Calculated properties

Crystal	Symmetry	Case	Method	Average volume per atom [Å³/atom]	experiment
wurtzite BeTe	-	+1.2% (0001) biaxial strain	GFN1-xTB (tight binding)	21.8	-
trigonal KLuSe2	#164	-2% (10-10) biaxial strain	PBEsol	26.6	-
trigonal Pt3Au2	#164	+1% (11-20) biaxial strain	r2SCAN	16.3	-
tetragonal GeSe2	#141	-	HSE06	21.3	-
monoclinic Ba2HgAsSb	#11	-	HSE03	37.3	-
tetragonal CsLiSe	#129	-	PET-OMat-S+D3(BJ) (machine-learned potential)	28.0	-
cubic Ti3Pd	#223	-	WC	15.6	-
Cd2GeSiN4	I-4	-	PET-OMat-S (machine-learned potential)	12.8	-
Y3PtNi2	P4/mmm	-	r2SCAN	19.8	-
tetragonal B2PAs	#115	+1.5% (100) biaxial strain	HSE06	12.9	-
Ba3W2O9	R-3m	-	SOGGA	13.8	Ba3W2O9 (R-3c): volume = 14.77 Å³/atom (diffraction)
rhombohedral InAlPSb	#160	under uniaxial strain of -1.2% in the [1-100] direction	r2SCAN	27.3	-
orthorhombic Rb3KI4	#65	-	HSE06	50.2	-
cubic NbVW2	#216	-	WC	15.6	-
hexagonal MgNb2B6	#191	-	PBEsol	9.1	-
cubic ZrSiO4	#216	-	HSE06	23.2	ZrSiO4 (I41/amd): volume = 10.94 Å³/atom (diffraction)